At the PET-OMat-S (machine-learned potential) level, the CoAu3Cu2Sn6(10-10) surface (space group #164) (film 3.6 angstroms in thickness) shows a surface formation energy of 0.61 J/m2.
According to MACE-MPA-0 (machine-learned potential), the hexagonal close-packed Ni(0001) surface (film 4.0 angstroms in thickness) has a surface formation energy of 1.83 J/m2. Experimentally, Ni (Fm-3m) has a mean surface energy of 2.28 J/m².
At the DFT-PBEsol level, the CsCl-type ScAg(1 1 0) surface (film 4.8 angstroms in thickness) shows a vacuum work function of 3.65 eV.
At the DFT-PBEsol level, the zinc blende ZnSe(1 1 0) surface (space group #216) (film 11.9 angstroms in thickness) shows an EA of 3.96 eV. In experiments on it, the electron affinity is 4.12 eV ((110) face, photoemission ionisation energy minus band gap).